Simulation summary

GGA-PBEsol run on FeRu₂In (space group #166) finished: E_form = 0.21 eV atom⁻¹
LDA run on Hf₂N₂Se (space group #164) finished: volume per atom = 14.3 Å³ per atom
HSE run on WRuNi₂ (space group #119) finished: volume per atom = 12.4 Å³ per atom
PET-OMat-S (machine-learned potential) run on indium (space group #139) finished: volume per atom = 27.5 Å³ per atom; vs expt.: volume 26.14 Å³/atom (diffraction)